Computed values

1. stannite-type CdCu$_{2}$GeTe$_{4}$, on the lattice of Cu2ZnGeTe4: MN15 calculated E$_{g}$ (direct) 2.152 eV
2. La2Tl2SSe3 (P3m1), on the lattice of Y2Tl2SSe3: ωB97X calculated E$_{g}$ (direct) 6.860 eV
3. rhombohedral HfMgO$_{6}$Y$_{2}$ (R$\bar{3}$, rhombohedral): HSE calculated E$_{g}$ (direct) 6.193 eV
4. NaCl-type SeSr: AM05 calculated E$_{g}$ (direct) 2.714 eV [observed: smallest direct gap = 4.47 eV (single crystal, optical spectra)]
5. rhombohedral Pt$_{2}$RbSe$_{3}$ (R$\bar{3}$m, rhombohedral), on the lattice of CsPt2Se3: r²SCAN calculated E$_{g}$ (direct) 1.309 eV
6. Ca4Bi6O13 (Amm2): HSE calculated E$_{g}$ (direct) 2.934 eV [observed: band gap = 2.82 eV (powder, diffuse reflectance)]
7. orthorhombic ordered CdS$_{0.2}$Te$_{0.8}$ (Imm2, orthorhombic): r²SCAN calculated E$_{g}$ (direct) 0.963 eV
8. tetragonal ordered AlP$_{0.75}$As$_{0.25}$ (P$\bar{4}$m2, tetragonal), +2% biaxial strain in the (001) plane, other dimensions held: TASK calculated E$_{g}$ (direct) 2.405 eV
9. wurtzite BeS: mBJ calculated E$_{g}$ (direct) 6.166 eV
10. monoclinic CdSe$_{2}$Te$_{2}$Zn$_{3}$ (Cm, monoclinic), +3.6% biaxial strain in the (001) plane: GLLB-SC calculated E$_{g}$ (direct) 0.943 eV
11. monoclinic AcK$_{2}$SbSe$_{4}$ (P2/m, monoclinic), on the lattice of K2AcSbTe4: HSE calculated E$_{g}$ (direct) 1.778 eV
12. rhombohedral CMgN$_{2}$ (R$\bar{3}$m, rhombohedral): r²SCAN0 calculated E$_{g}$ (direct) 6.944 eV
13. tetragonal Br$_{6}$HfRb$_{2}$ (I4/m, tetragonal): LDA calculated E$_{g}$ (direct) 3.031 eV
14. AgIrS2 (P-3m1): HSE calculated E$_{g}$ (direct) 1.654 eV, hole eff. mass (directional harmonic avg.) 0.425 m_e
15. chalcopyrite P$_{2}$SnZn, +3% uniaxial strain along [110], other dimensions held: HISS+SOC calculated E$_{g}$ (direct) 1.805 eV [observed: unstrained P2SnZn (I-42d): band gap = 1.66 eV]
16. rhombohedral BaHf$_{2}$O$_{6}$Sr (R3, rhombohedral), at 2.5 GPa: HSE calculated E$_{g}$ (direct) 6.173 eV
17. SrS3 (P-421m): GW (G0W0 from HSE06) calculated E$_{g}$ (direct) 3.374 eV
18. Tl2CdF4 (I4/mmm): LDA calculated E$_{g}$ (direct) 3.374 eV
19. rhombohedral ordered MgS$_{0.5}$Se$_{0.5}$ (R$\bar{3}$m, rhombohedral), +1% biaxial strain in the (0001) plane, other dimensions held: evGW0@r²SCAN calculated E$_{g}$ (direct) 4.406 eV
20. 2H-MoTe$_{2}$, +1% biaxial strain in the (0001) plane: vdW-DF-cx calculated E$_{g}$ (direct) 0.912 eV [observed: MoTe2 (P63/mmc): smallest direct gap = 1.06 eV (roughly, as the A exciton's energy, at an unstated temperature, by spectroscopic ellipsometry, on exfoliated multilayer flakes)]
21. orthorhombic CdCs$_{2}$S$_{2}$ (Ibam, orthorhombic), -1.6% biaxial strain in the (010) plane: LDA calculated E$_{g}$ (direct) 2.416 eV
22. orthorhombic CsF$_{5}$RbSb (Amm2, orthorhombic), +1.6% biaxial strain in the (100) plane, other dimensions held: HSE calculated E$_{g}$ (direct) 6.141 eV
23. orthorhombic Al$_{3}$As$_{2}$Sb (Cmc2$_{1}$, orthorhombic): HSE calculated E$_{g}$ (direct) 1.878 eV
24. Sr2MgCrO6 (I4/m): TASK calculated E$_{g}$ (direct) 0.761 eV
25. monoclinic S$_{2}$SeSn$_{5}$Te$_{2}$ (C2/m, monoclinic): B3LYP+SOC calculated E$_{g}$ (direct) 0.469 eV
26. tetragonal ordered AgBr$_{0.2}$I$_{0.8}$ (I4/mmm, tetragonal), on the lattice of Na5BrI4: HSE calculated E$_{g}$ (direct) 3.022 eV
27. cubic Hf$_{3}$N$_{4}$ (I$\bar{4}$3d, cubic): evGW0@r²SCAN calculated E$_{g}$ (direct) 1.531 eV [observed: band gap = 1.8 eV (at an unstated temperature, by x-ray absorption and emission)]
28. tetragonal Be$_{2}$Li$_{2}$PSb (P4mm, tetragonal): WC calculated E$_{g}$ (direct) 0.890 eV
29. hexagonal La2O3 (P-3m1), +1.2% shear strain between [0001] and [11-20]: HSE calculated E$_{g}$ (direct) 5.404 eV [observed: La2O3 (C-form, Ia-3): optical gap = 5.6 eV (film, onset of strong absorption, UV absorption edge)]
30. tetragonal AlBLi$_{2}$Se$_{4}$ (I$\bar{4}$, tetragonal): r²SCAN calculated E$_{g}$ (direct) 3.051 eV
31. rock salt MgO, +3.6% biaxial strain in the (110) plane: DD-r²SCANH calculated E$_{g}$ (direct) 7.599 eV [observed: unstrained MgO (Fm-3m): band gap = 7.77 eV]
32. orthorhombic Cu$_{2}$GeSe$_{2}$Te$_{2}$Zn (Fmm2, orthorhombic), on the lattice of Cu2CdGeSe2Te2: HISS (remark: doubtful) calculated E$_{g}$ (direct) 0.592 eV